r²SCAN predicts that Li5BiO (Cmcm) has a calculated band gap of 1.38 eV.

r²SCAN predicts that VCuSi₂ (I4̄m2, no. 119) has a calculated band gap of 0.00 eV.

r2SCAN+rVV10 predicts that Bi₂MnHfS₆ (Pmn2₁, no. 31) has a calculated band gap of 0.81 eV.

HSE06 predicts that ScF₃ (P3̄1c, no. 163) has a calculated band gap of 9.14 eV.

HSE06 predicts that TaTcO4 (I41md) has a calculated band gap of 1.99 eV.

DD-r2SCANH with spin-orbit coupling gives Tl₂Ca₂O₅ (Cmc2₁, no. 36) a calculated band gap of 2.64 eV.

r2SCAN+rVV10 predicts that MgAuAs (Pnma) has a calculated band gap of 0.00 eV.

HSE06 predicts that La₂MoO₅ (P4/m, no. 83) has a calculated band gap of 1.51 eV.

r²SCAN predicts that ZnGa₂HfS₆ (C2/m, no. 12) has a calculated band gap of 1.94 eV.

HSE06 predicts that GaAlI₄ (P2₁/c, no. 14) has a calculated band gap of 3.83 eV.

r²SCAN predicts that Y5AsP3 (Cm) has a calculated band gap of 0.00 eV.

r2SCAN+rVV10 gives Lu₂In₃P₅ (R3m, no. 160) a calculated band gap of 0.41 eV.

r²SCAN predicts that Sr₂O(O₃) (Cmcm, no. 63) has a calculated band gap of 2.83 eV.

HSE06 predicts that SrCaS₂ (Pmmn, no. 59) has a calculated band gap of 3.42 eV.

HSE06 predicts that Ba₂SrWO₆ (R3̄, no. 148) has a calculated band gap of 4.50 eV.

Measurements on MgGeO3 (Pbca) find an optical gap of 5.68 eV (polycrystal, 295 K, diffuse reflectance). r²SCAN gives perovskite MgGeO3 (Pnma) a calculated band gap of 3.94 eV.

Measurements on PbO2 (β, P42/mnm) find an optical gap of 1.7 eV. HSE06 predicts that PbO₂ (Fm3̄m, no. 225) has a calculated band gap of 0.00 eV.

Experiment gives AlN (wurtzite, P63mc) a band gap of 6.2 eV (298 K). DD-r2SCANH predicts that layered hexagonal AlN has a calculated band gap of 5.69 eV.

r²SCAN gives BaSr₂Be₆As₆ (P3̄1m, no. 162) a calculated band gap of 0.78 eV.

r2SCAN+rVV10 gives Ni₂P₂O₆·10H₂O (Cm, no. 8) a calculated band gap of 3.15 eV.

r²SCAN gives CrN (P-6m2) a calculated band gap of 0.00 eV.

HSE06 predicts that BaCu₃NbO₅ (P1̄, no. 2) has a calculated band gap of 2.05 eV.

r2SCAN+rVV10 gives Ag₅BiSeS₃ (P2₁, no. 4) a calculated band gap of 0.62 eV.

HSE06 predicts that Y₂MoO₅ (P4/m, no. 83) has a calculated band gap of 1.56 eV.